DFT results

Formula & Symmetry & Functional & Volume [Å3/atom] & experiment \\
\hline
SnAl2Sr2BaO9 & P-3m1 & DFT-r2SCAN & 12.1 & - \\
Sn2AuNi2 & P3m1 & DFT-r2SCAN & 16.9 & - \\
Ga2Al3BSb2As4 & Cm & MACE-MPA-0 (machine-learned potential) & 23.7 & - \\
AgRuTi4 & P4/mmm & DFT-PBEsol & 15.8 & - \\
SnPt4Zr4GeSi2 & Pm & DFT-HSE06 & 19.6 & - \\
BaSrCaTaO6 & Cm & DFT-r2SCAN & 14.9 & - \\
Ge5Si & P-62m & DFT-HSE06 & 22.4 & - \\
AgMgF4 & P2_1/c & DFT-r2SCAN & 12.1 & - \\
CoRb2F4 & I4/mmm & DFT-r2SCAN & 16.6 & - \\
BiAl2SbO8 & Cmmm & MACE-MPA-0 (machine-learned potential) & 11.1 & - \\
OsOCl2 & Immm & r²SCAN+D3(BJ) & 18.4 & - \\
Ru2SmGe2 & I4/mmm & DFT-PBEsol & 17.9 & volume 17.76 Å³/atom (diffraction) \\
foordite tin niobate & - & DFT-HSE06 & 13.0 & volume 12.87 Å³/atom (diffraction) \\
Rh2Au2Ge2Se5S3 & Cm & DFT-PBEsol & 20.1 & - \\
PdPtGe & P63mc & DFT-r2SCAN & 16.0 & - \\
ScIn2AlGaN5 & Cm & r²SCAN+SOC & 13.3 & - \\